Simulation summary

At the r²SCAN level, WAs [I41md] (remark: without LO-TO splitting) shows a top optical phonon of 282 cm-1.

According to rev-vdW-DF2, hexagonal Ni₂SbTe₂ [P6₃/mmc] has a lattice constant a of 3.920 Å, a lattice constant c of 15.68 Å, a density of 7.870 g/cm³ and a mean distance to the nearest neighbour of 2.583 Å. In the lab, Ni2SbTe2 (P63/mmc) shows a = 3.903, c = 15.634 Å (diffraction).

At the LDA level, tetragonal HfZrO₄ [P4̄m2] ((001) in-plane biaxial strain of -1.5%) shows a lowest optical phonon at the zone centre (negative if imaginary) of 129.8 cm⁻¹.

According to LDA, Fe3Ni3O8 [Imm2] (+1.6% uniaxial strain along [001], other dimensions held) (remark: doubtful) has a net moment of 0.43 μB/atom.